Calculated properties

According to MS2, triclinic ZrHfSiO6 (space group P1, No. 1) has an electron effective mass m* of 0.59 m0. According to PBEsol, hexagonal Cu2ScN2I(11-20) (space group P-6m2, No. 187) (film thickness 4.8 Å) has an electron work function of 4.65 eV. According to r2SCAN, a 2D slab of trigonal HfO2 (space group P-3m1, No. 164) (3-layer) has a calculated direct gap Eg,dir of 5.418 eV. Measurements on bulk HfO2 (monoclinic, P21/c) find a smallest direct gap of 5.61 eV (powder, 300 K, diffuse reflectance). At the PBEsol level, monoclinic Al4Ga4As7Sb (space group Pm, No. 6) shows an a of 7.023 Å, a b-axis lattice constant of 4.053 Å and a lattice parameter c of 13.41 Å. At the PBE+D3(BJ) level, hexagonal BiMg(11-20) (space group P-6m2, No. 187) (film thickness 9.1 Å) (remark: doubtful: it includes the strain energy of another functional's geometry) shows a surface energy γ of 0.49 J/m^2. According to LDA, a 2D slab of monoclinic NbScS2Se2 (space group C2/m, No. 12) (1L nanosheet) has a DOS near EF (about ±0.2 eV) of 0.182 states/eV per atom. At the PBEsol level, a P atom occupying an O lattice site (4-fold site) in cubic Be4TeO7 (space group F-43m, No. 216) (1/28 substitution) shows an a of 7.707 Å, an average distance from the dopant site to its 4 nearest neighbors of 1.973 Å and a change in average atomic volume of 4.100 %. At the PBEsol level, orthorhombic Fe2MoB4 (space group Immm, No. 71) shows a DOS near EF (about ±0.2 eV) of 0.537 states/eV per atom, a spin polarization ratio near the Fermi energy of -62.85 % and a largest atomic spin magnetic moment of 0.724 μB.